PBEsol predicts that BeCd3S4 (P-43m) (under biaxial strain of -0.5% in the (001) plane) has an atomic volume of 21.6 A^3/atom.
revTPSS gives B1 indium(III) phosphide (uniaxially strained by -0.75% along [111]) an average DOS within approximately ±0.2 eV of the Fermi level of 0.523 states/eV per atom, a mean Fermi velocity ⟨vF⟩ of 7.164 10⁵ m/s, a total energy per atom referenced to zero strain of 0.384 meV/atom and a uniaxial stress (tension positive) of -0.610 GPa.
PBEsol predicts that LiSrSb (P4/nmm) (remark: without LO-TO splitting) has a highest Γ-point phonon frequency of 361 1/cm.
DD-r²SCANH gives Zn2PtO4 (Cmmm) a calculated smallest direct gap of 3.823 eV.
HSE06 gives MgO3Zn2 (I-4m2) (under biaxial strain of -2% in the (001) plane) a calculated smallest direct gap of 3.153 eV. When MgO3Zn2 (alloy, P63mc) is measured, the band gap is 3.99 eV (film, optical transmission).
rev-vdW-DF2 predicts that HfS2Se4Zr2 (P3m1) (under biaxial strain of +0.75% in the (0001) plane) has a total energy per atom referenced to zero strain of 1.233 meV/atom and a mean in-plane stress σ∥ (positive = tensile) of 1.076 GPa.
PBEsol predicts that C2NTi3 (I4/mmm) has an elastic modulus C33 of 588.0 GPa, an elastic modulus C44 of 197.8 GPa, a Hill-averaged Poisson ratio of 0.203, a longitudinal sound speed in the polycrystalline material of 10.34 km/s, a transverse elastic wave velocity in the polycrystal of 6.316 km/s and a ΘD (elastic) of 973.9 K.
MACE-MPA-0 (machine-learned potential) predicts that ZrNi2Cu (I4/mmm) has an elastic modulus C44 of 91.11 GPa, a Hill-averaged Poisson ratio of 0.325, a longitudinal sound speed in the polycrystalline material of 5.396 km/s, a transverse elastic wave velocity in the polycrystal of 2.750 km/s and a ΘD (elastic) of 382.6 K.
HSE06 predicts that AlAuTe4Zn2 (I-42m) (remark: without LO-TO splitting) has a highest Γ-point phonon frequency of 314 1/cm.
r2SCAN predicts that zincblende manganese monoxide has a net spin moment of 2.50 Bohr magnetons per atom.
AM05 predicts that AgCa2F8La (I4/mmm) has a calculated band gap of 3.47 eV.
r2SCAN gives ordered InAs0.2Sb0.8 (R3m) an enthalpy of formation of -0.26 eV atom⁻¹.
HSE06 predicts that CaO8SnSrTi2 (Cm) has a mean interatomic distance between calcium and its 6 nearest neighbouring atoms of 2.403 Å and a mean interatomic distance between strontium and its 6 nearest neighbouring atoms of 2.473 Å.
r2SCAN gives Co2Sc3Zn (P4/mmm) (remark: doubtful) an atomic volume of 16.6 A^3/atom.
MACE-MPA-0 (machine-learned potential) gives As3Ba2Fe2PRh2 (C2) (remark: without LO-TO splitting) a highest Γ-point phonon frequency of 326 1/cm.
MACE-MPA-0 (machine-learned potential) gives AgPdTi2 (P4/mmm) (remark: without LO-TO splitting) a highest Γ-point phonon frequency of 226 1/cm.
vdW-DF3-opt1 gives HfS2SnTe2 (P-3m1) an atomic volume of 25.7 A^3/atom.
r2SCAN gives LaTe2Tl (R3m) a calculated smallest direct gap of 2.186 eV.
HSE06 predicts that Sr2CuZn (R3m) (remark: without LO-TO splitting) has a highest Γ-point phonon frequency of 156 1/cm.
LDA predicts that As4CaMg5 (P-3m1) has a bulk elastic modulus of 59 GPa.
MACE-MPA-0 (machine-learned potential) predicts that Ta2GeSi3 (C2) has a Voigt–Reuss–Hill shear modulus of 137.0 GPa, a Hill Young's modulus EH of 339.3 GPa, a Hill-averaged Poisson ratio of 0.238, a longitudinal sound speed in the polycrystalline material of 6.436 km/s, a transverse elastic wave velocity in the polycrystal of 3.773 km/s and a ΘD (elastic) of 505.9 K.
r²SCAN+SOC predicts that HgLaSi (I41md) has an atomic volume of 24.7 A^3/atom.
r2SCAN predicts that Sb3GaN4 (P3m1) has a density ρ of 6.572 g/cm3, a mean nearest-neighbour (NN) spacing of 2.090 Å, an a of 3.448 Å, a c-axis length of 12.05 Å and a mean Sb-site bond distance (CN = 4) of 2.384 Å.
PET-MAD-S 1.6 (machine-learned potential) gives KSi (P3m1) (remark: doubtful: it includes the strain energy of another functional's geometry) an enthalpy of formation of 0.02 eV atom⁻¹.
AM05 gives Ga2AlNP2 (Imm2) (at 4 GPa) an atomic volume of 16.3 A^3/atom.
LDA predicts that Ge3C (P3m1) (-1.6% biaxial strain in the (10-10) plane) has an atomic volume of 16.5 A^3/atom.
HSE06 gives SnI2 (C2/m) a calculated band gap of 2.17 eV. Measurements on it find a band gap of 2.4 eV.
r²SCAN+D3(BJ)-ATM gives As2Hg3In3PSe3 (Cm) (under biaxial strain of +3% in the (010) plane) a total energy per atom referenced to zero strain of 15.12 meV/atom and a mean in-plane stress σ∥ (positive = tensile) of 2.879 GPa.
HSE06 predicts that YScInGa (F-43m) has an average DOS within approximately ±0.2 eV of the Fermi level of 0.415 states/eV per atom and a mean Fermi velocity ⟨vF⟩ of 4.641 10⁵ m/s.
LDA gives LaPdPt4 (F-43m) an average DOS within approximately ±0.2 eV of the Fermi level of 0.542 states/eV per atom.
PET-OMAD-S (machine-learned potential) predicts that AgCuGa2Se4 (I-42m) has a bulk elastic modulus of 62 GPa.
PET-MAD-S 1.6 (machine-learned potential) gives Ti2SiGe3 (P3m1) (on the lattice of Sn2SiGe3) a lowest zone-center optical phonon frequency (negative if imaginary) of 26.68 1/cm.